DFT-PBEsol gives Pb4Zn4S7Se (Cm) a Zn-site bond length averaged over the 4 nearest neighbours of 2.342 Å.
DFT-PBE predicts that YAsGa4Al2N8 (I-4m2) (in the YScGa4Al2N8 lattice) has a calculated E_gap of 0.00 eV.
DFT-PBEsol predicts that MgFeO2 (P4/mmm) has a lattice parameter a of 3.739 Å, a c-axis lattice parameter of 2.843 Å, a crystal density of 4.686 g/cm3 and a mean nearest-neighbour distance of 1.989 Å.
When TiCu (P4/nmm) is measured, the volume is 14.22 Å³/atom (diffraction). PET-OMat-S (machine-learned potential) gives B11 TiCu an atomic volume of 14.3 A^3/atom.
PW91 predicts that BaK3 (Fm-3m) has a density of electronic states g(E) within roughly 0.2 eV on either side of the Fermi level of 1.203 states/eV per atom.
DFT-PBEsol predicts that SrPt3O6 (Cmmm) has a density of electronic states g(E) within roughly 0.2 eV on either side of the Fermi level of 0.163 states/eV per atom.
DFT (r2SCAN) predicts that B2 RhAl has a density of electronic states g(E) within roughly 0.2 eV on either side of the Fermi level of 0.261 states/eV per atom and a Fermi-surface average of v_F of 5.894 10⁵ m/s.
DFT (LDA) predicts that spinel CdAl2O4 (Fd-3m) ([001] axis strained uniaxially by -1.6%) has a calculated smallest valence-to-conduction band gap at the same k-point of 2.852 eV.
In the lab, Mg3Sb2 (P-3m1) shows a formation enthalpy of -300.1 kJ/mol, or -0.6221 eV/atom. PW91 gives Mg3Sb2 (P-3m1) a formation enthalpy of -0.39 eV/atom.
As measured, unstrained NiO (rhombohedral, R-3m) has an ordered moment of 2 μB (for Ni, neutron diffraction). DFT-PBEsol predicts that NiO (R-3m) (+3% biaxial strain in the (0001) plane, other dimensions held) has a highest spin moment of any atom of 1.353 Bohr magnetons, a strain-induced change in total energy of 20.68 meV/atom and a direction-averaged in-plane stress σ_ip (positive for tension) of 13.00 GPa.
SevenNet-l3i5 (machine-learned potential) gives SnSi9 (I-4m2) (remark: without LO-TO splitting) a highest Γ-point phonon frequency of 444 cm-1.
DFT (r2SCAN) gives NbGe2 (Pnma) a density of electronic states g(E) within roughly 0.4 eV on either side of the Fermi level of 0.510 states/eV per atom.
PET-MAD-S 1.6+D3(BJ) (machine-learned potential) gives Hg2SeTe (R3m) (in the Cd2SeTe lattice) a lowest Γ-point phonon frequency excluding acoustic modes (imaginary reported as negative) of 17.60 cm-1.
rVV10 predicts that ReW3Se4Te4 (P3m1) has a formation enthalpy of -0.10 eV/atom.
Experiment gives Ag (Fm-3m) a volume of 17.05 Å³/atom (293 K, diffraction). DFT (LDA) predicts that Ag (R-3m) has an atomic volume of 16.0 A^3/atom.
Experimentally, unstrained BaSb2O6 (P-31m) has a volume of 15.59 Å³/atom (294 K, diffraction). DFT-PBE predicts that BaSb2O6 (P-31m) ((0001) plane strained biaxially by +1.2%) has an atomic volume of 16.6 A^3/atom.
rSCAN predicts that AlNbC2 (P-6m2) has a density of electronic states g(E) within roughly 0.2 eV on either side of the Fermi level of 0.246 states/eV per atom and a Fermi-surface average of v_F of 4.470 10⁵ m/s.
Stillinger-Weber (force field) gives Zn4Te3S (Cc) (P1 atomic arrangement with 42% mixed pairs) a shear modulus (VRH average) of 28.30 GPa, an aggregate Young's modulus Y (VRH) of 75.46 GPa, a highest Gamma-point phonon wavenumber of the calculated cell of 410.1 cm-1, a configurational energy (Cm ordering taken as zero) of -3.228 meV/atom, a ν (Hill average) of 0.333 and a polycrystalline longitudinal sound velocity of 4.586 km/s.
DFT-PBEsol predicts that MnTi2O4 (Fd-3m) has an atomic volume of 10.8 A^3/atom.
DFT-PBE predicts that an ultrathin sheet of AlGaP2S6 has a valence band maximum below the vacuum level of 5.13 eV.
DFT-PBE gives La2TiBiO6 (P4/mmm) (remark: doubtful) a density of electronic states g(E) within roughly 0.2 eV on either side of the Fermi level of 0.537 states/eV per atom.
Experimentally, SiO2 (α-quartz) has a formation enthalpy of -910.7 kJ/mol, or -3.146 eV/atom (298 K, assessed for consistency with phase equilibria). PBE+D3(BJ) gives keatite (SiO2) (P4_32_12) (remark: doubtful: it includes the strain energy of another functional's geometry) a formation enthalpy of -2.68 eV/atom.
rev-vdW-DF2 gives Ba2BiTaO6 (Pmm2) a crystal density of 7.151 g/cm3, a mean nearest-neighbour distance of 2.137 Å, a lattice parameter a of 4.074 Å, a b of 7.987 Å, a c-axis lattice parameter of 5.427 Å and a Ba-site bond length averaged over the 6 nearest neighbours of 2.804 Å.
vdW-DF-C09 predicts that Zn2AsI (R3m) (remark: without LO-TO splitting) has a highest Γ-point phonon frequency of 270 cm-1.